DFT results

HSE06 hybrid DFT gives Ba3SSe2 (P-3m1) (-1% biaxial strain in the (11-20) plane) a cell parameter a of 4.607 angstrom, a lattice constant c of 11.24 angstrom, a density of 4.795 g/cm³, a ⟨dNN⟩ of 3.232 angstrom, a shortest bond length from Se to its first coordination sphere of 3.269 angstrom and a longest Se–neighbour distance in the first coordination sphere of 3.296 angstrom. HSE06+D3 gives xenon tetrafluoride (I4/m, no. 87) (under an applied pressure of 8 GPa) a cell parameter a of 5.198 angstrom, a lattice constant c of 4.749 angstrom, a density of 5.365 g/cm³, a ⟨dNN⟩ of 1.942 angstrom, a shortest bond length from F to its first coordination sphere of 1.942 angstrom and a longest F–neighbour distance in the first coordination sphere of 1.942 angstrom. Measurements on XeF4 (monoclinic, P21/c) at ambient pressure find a density of 4.04 g/cm³ (single crystal, from unit cell). HSE06+D3 gives C6Cl2N4S2 (P2_1/c, no. 14) (under an applied pressure of 6 GPa) a cell parameter a of 3.425 angstrom, a unit-cell edge length b of 7.193 angstrom, a lattice constant c of 14.73 angstrom, a density of 2.462 g/cm³ and a ⟨dNN⟩ of 1.428 angstrom. r2SCAN meta-GGA predicts that Ga4NAs3 (Cm, no. 8) (under an applied pressure of 10 GPa) has a cell parameter a of 12.23 angstrom, a unit-cell edge length b of 3.695 angstrom, a lattice constant c of 6.399 angstrom, a density of 6.053 g/cm³, a ⟨dNN⟩ of 2.148 angstrom and a shortest bond length from As to its first coordination sphere of 2.301 angstrom. GGA-PBEsol gives PrFeSiGe (Amm2) a cell parameter a of 4.036 angstrom, a unit-cell edge length b of 4.033 angstrom, a lattice constant c of 16.77 angstrom, a density of 7.238 g/cm³, a ⟨dNN⟩ of 2.498 angstrom and a shortest bond length from Fe to its first coordination sphere of 2.254 angstrom. r2SCAN meta-GGA gives Hg3TeSe2 (Cmc2_1, no. 36) (uniaxially strained by -3% along [001]) a cell parameter a of 13.53 angstrom, a unit-cell edge length b of 7.796 angstrom, a lattice constant c of 7.107 angstrom, a density of 7.864 g/cm³, a ⟨dNN⟩ of 2.704 angstrom and a shortest bond length from Se to its first coordination sphere of 2.680 angstrom. GGA-PBEsol predicts that monoclinic CoGe (C2/m) has a cell parameter a of 11.53 angstrom, a unit-cell edge length b of 3.712 angstrom, a lattice constant c of 4.863 angstrom, a density of 8.517 g/cm³, a ⟨dNN⟩ of 2.365 angstrom and a conventional unit cell angle β of 99.67 °. In experiments on it, a = 11.65, b = 3.807, c = 4.945 Å (on the paper's own axes) and the density is 8.24 g/cm³ (Ni3Sn4 type, pycnometric). GGA-PBEsol predicts that Co2Pt2NiAl (C2/m, no. 12) (uniaxially strained by -3% along [001]) has a cell parameter a of 8.221 angstrom, a unit-cell edge length b of 3.751 angstrom, a lattice constant c of 5.059 angstrom, a density of 13.35 g/cm³, a ⟨dNN⟩ of 2.522 angstrom and a shortest bond length from Al to its first coordination sphere of 2.529 angstrom. r2SCAN meta-GGA predicts that In6GaAs6Sb (R3m) (+1.2% biaxial strain in the (0001) plane) has a cell parameter a of 4.375 angstrom, a lattice constant c of 73.83 angstrom, a density of 5.414 g/cm³, a ⟨dNN⟩ of 2.642 angstrom, a shortest bond length from In to its first coordination sphere of 2.633 angstrom and a longest In–neighbour distance in the first coordination sphere of 2.759 angstrom. r2SCAN+D3(BJ) gives Sn2PtSe5S (Cm, no. 8) a cell parameter a of 13.70 angstrom, a unit-cell edge length b of 3.760 angstrom, a lattice constant c of 8.716 angstrom, a density of 6.547 g/cm³, a ⟨dNN⟩ of 2.566 angstrom and a conventional unit cell angle β of 103.8 °. GGA-PBEsol predicts that Mn2CoAl3 (P4/mmm, no. 123) has a cell parameter a of 2.767 angstrom, a lattice constant c of 9.593 angstrom, a density of 5.646 g/cm³, a ⟨dNN⟩ of 2.503 angstrom, a shortest bond length from Mn to its first coordination sphere of 2.566 angstrom and a longest Mn–neighbour distance in the first coordination sphere of 2.767 angstrom. r2SCAN meta-GGA gives chrome carbide (Pnma, no. 62) (under an applied pressure of 1.5 GPa) a cell parameter a of 5.431 angstrom, a unit-cell edge length b of 2.783 angstrom, a lattice constant c of 11.37 angstrom, a density of 6.960 g/cm³, a ⟨dNN⟩ of 1.999 angstrom and a shortest bond length from Cr to its first coordination sphere of 1.984 angstrom. As measured, Cr3C2 (Pnma) has a = 5.533, b = 2.829, c = 11.472 Å (diffraction, on the paper's own axes). As measured, Cr3C2 (Pnma) at ambient pressure has a density of 6.74 g/cm³ (X-ray). r2SCAN meta-GGA predicts that In3Ga3PAs5 (R3, no. 146) (uniaxially strained by +1% along [0001]) has a cell parameter a of 7.128 angstrom, a lattice constant c of 20.68 angstrom, a density of 5.251 g/cm³, a ⟨dNN⟩ of 2.499 angstrom, a shortest bond length from P to its first coordination sphere of 2.441 angstrom and a longest P–neighbour distance in the first coordination sphere of 2.597 angstrom. HSE06+D3 gives C2F3N (Cmc2_1, no. 36) (under an applied pressure of 3 GPa) a cell parameter a of 6.487 angstrom, a unit-cell edge length b of 5.507 angstrom, a lattice constant c of 8.136 angstrom, a density of 2.172 g/cm³, a ⟨dNN⟩ of 1.269 angstrom and an average F-site bond length (first coordination sphere) of 1.330 angstrom. GGA-PBEsol gives Bi (Pnma) a cell parameter a of 6.376 angstrom, a unit-cell edge length b of 4.596 angstrom, a lattice constant c of 4.536 angstrom, a density of 10.44 g/cm³, a ⟨dNN⟩ of 3.212 angstrom and a shortest bond length from Bi to its first coordination sphere of 3.212 angstrom. As measured, Bi (rhombohedral, R-3m) has a density of 9.8 g/cm³ (298 K). HSE06 hybrid DFT gives Ga4TaNb3O16 (C2) (-3.6% uniaxial strain along [001]) a cell parameter a of 9.104 angstrom, a unit-cell edge length b of 11.24 angstrom, a lattice constant c of 6.485 angstrom, a density of 6.628 g/cm³, a ⟨dNN⟩ of 1.903 angstrom and a shortest bond length from Nb to its first coordination sphere of 1.881 angstrom. r2SCAN meta-GGA gives SrTaO3 (I4/mcm, no. 140) (uniaxially strained by +0.5% along [110]) a cell parameter a of 5.711 angstrom, a lattice constant c of 8.080 angstrom, a density of 7.979 g/cm³, a ⟨dNN⟩ of 2.168 angstrom, a shortest bond length from O to its first coordination sphere of 2.019 angstrom and a longest O–neighbour distance in the first coordination sphere of 2.030 angstrom. GGA-PBEsol predicts that Heusler MnCo2Sn has a cell parameter a of 5.901 angstrom, a density of 9.425 g/cm³, a ⟨dNN⟩ of 2.555 angstrom, a shortest bond length from Co to its first coordination sphere of 2.555 angstrom and a longest Co–neighbour distance in the first coordination sphere of 2.555 angstrom. Measurements on MnCo2Sn (Fm-3m) find a = 5.991 Å (D0_3). r2SCAN meta-GGA predicts that Ta3WAl12 (Immm, no. 71) ((001)-plane biaxial strain: +1%) has a cell parameter a of 5.460 angstrom, a unit-cell edge length b of 8.520 angstrom, a lattice constant c of 10.78 angstrom, a density of 6.955 g/cm³, a ⟨dNN⟩ of 2.691 angstrom and a shortest bond length from Al to its first coordination sphere of 2.674 angstrom. r2SCAN meta-GGA gives Ru6CuRhAl16 (C2/m, no. 12) ((001)-plane biaxial strain: +1%) a cell parameter a of 10.00 angstrom, a unit-cell edge length b of 8.493 angstrom, a lattice constant c of 8.840 angstrom, a density of 5.990 g/cm³, a ⟨dNN⟩ of 2.574 angstrom and a shortest bond length from Cu to its first coordination sphere of 2.569 angstrom. r2SCAN meta-GGA gives InCuO (Cmme, no. 67) (under an applied pressure of 2.5 GPa) a cell parameter a of 5.894 angstrom, a unit-cell edge length b of 8.635 angstrom, a lattice constant c of 3.855 angstrom, a density of 6.581 g/cm³ and a ⟨dNN⟩ of 1.991 angstrom. r2SCAN meta-GGA predicts that NbCo6Ti5 (Cmmm, no. 65) has a cell parameter a of 4.241 angstrom, a unit-cell edge length b of 12.73 angstrom, a lattice constant c of 6.022 angstrom, a density of 7.005 g/cm³, a ⟨dNN⟩ of 2.579 angstrom and a shortest bond length from Co to its first coordination sphere of 2.568 angstrom. HSE06 hybrid DFT gives bismuth oxysulfide (Pnnm, no. 58) (under an applied pressure of 1.5 GPa) (remark: doubtful: the cell's symmetry or starting geometry may have kept it from a lower structure) a cell parameter a of 3.805 angstrom, a unit-cell edge length b of 11.89 angstrom, a lattice constant c of 3.806 angstrom, a density of 9.297 g/cm³, a ⟨dNN⟩ of 2.467 angstrom and a shortest bond length from S to its first coordination sphere of 3.182 angstrom. As measured, Bi2O2S (Pnnm) has a = 3.874 Å (X-ray diffraction, on the paper's own axes). r2SCAN meta-GGA gives Nb5Te4 (I4/m) (+0.5% biaxial strain in the (001) plane) a cell parameter a of 10.42 angstrom, a lattice constant c of 3.688 angstrom, a density of 8.081 g/cm³, a ⟨dNN⟩ of 2.812 angstrom, a shortest bond length from Nb to its first coordination sphere of 2.794 angstrom and a longest Nb–neighbour distance in the first coordination sphere of 3.030 angstrom. Measurements on unstrained Nb5Te4 (Ti5Te4 type, I4/m) find a = 10.231, c = 3.719 Å. GGA-PBEsol predicts that RbCrTeO6 (P312, no. 149) (under an applied pressure of 15 GPa) has a cell parameter a of 5.060 angstrom, a lattice constant c of 5.019 angstrom, a density of 5.387 g/cm³, a ⟨dNN⟩ of 1.924 angstrom, a shortest bond length from Te to its first coordination sphere of 1.925 angstrom and a longest Te–neighbour distance in the first coordination sphere of 1.925 angstrom. HSE06+D3 predicts that rhombohedral sulfur (under an applied pressure of 1.5 GPa) has a cell parameter a of 10.57 angstrom, a lattice constant c of 4.160 angstrom, a density of 2.382 g/cm³, a ⟨dNN⟩ of 2.041 angstrom, a shortest bond length from S to its first coordination sphere of 2.041 angstrom and a longest S–neighbour distance in the first coordination sphere of 2.041 angstrom. When S (epsilon rhombohedral (S6 rings), R-3) at ambient pressure is measured, the density is 2.14 g/cm³. When S (rhombohedral S6, R-3) at ambient pressure is measured, a = 10.818, c = 4.28 Å (hexagonal axes). r2SCAN meta-GGA predicts that Y6AgIn5 (Cmmm, no. 65) (uniaxially strained by -0.8% along [001]) has a cell parameter a of 5.321 angstrom, a unit-cell edge length b of 15.98 angstrom, a lattice constant c of 7.369 angstrom, a density of 6.444 g/cm³, a ⟨dNN⟩ of 3.202 angstrom and a shortest bond length from Y to its first coordination sphere of 3.177 angstrom. r2SCAN meta-GGA predicts that La2Ni2SnSiAs2 (P4mm) (-1% biaxial strain in the (001) plane) has a cell parameter a of 4.166 angstrom, a lattice constant c of 9.880 angstrom, a density of 6.700 g/cm³, a ⟨dNN⟩ of 2.567 angstrom, a shortest bond length from Sn to its first coordination sphere of 2.507 angstrom and a longest Sn–neighbour distance in the first coordination sphere of 2.647 angstrom. rVV10 predicts that XeC2O4F2 (C2/m, no. 12) ((100)-plane biaxial strain: -4.5%) has a cell parameter a of 6.615 angstrom, a unit-cell edge length b of 9.586 angstrom, a lattice constant c of 4.599 angstrom, a density of 2.939 g/cm³, a ⟨dNN⟩ of 1.467 angstrom and a shortest bond length from Xe to its first coordination sphere of 2.056 angstrom. r2SCAN meta-GGA predicts that V5Co (Cmmm) (+1.5% biaxial strain in the (001) plane) has a cell parameter a of 2.992 angstrom, a unit-cell edge length b of 12.53 angstrom, a lattice constant c of 4.077 angstrom, a density of 6.816 g/cm³, a ⟨dNN⟩ of 2.529 angstrom and a shortest bond length from Co to its first coordination sphere of 2.529 angstrom. r2SCAN meta-GGA gives Co3Ir2Si5 (C2/m, no. 12) a cell parameter a of 13.05 angstrom, a unit-cell edge length b of 3.612 angstrom, a lattice constant c of 5.334 angstrom, a density of 9.779 g/cm³, a ⟨dNN⟩ of 2.315 angstrom and a conventional unit cell angle β of 108.6 °. r2SCAN+D3(BJ) gives W2VS3Se3 (Cm) (+3% biaxial strain in the (100) plane) a cell parameter a of 15.40 angstrom, a unit-cell edge length b of 3.340 angstrom, a lattice constant c of 7.569 angstrom, a density of 6.992 g/cm³, a ⟨dNN⟩ of 2.421 angstrom and a shortest bond length from W to its first coordination sphere of 2.368 angstrom.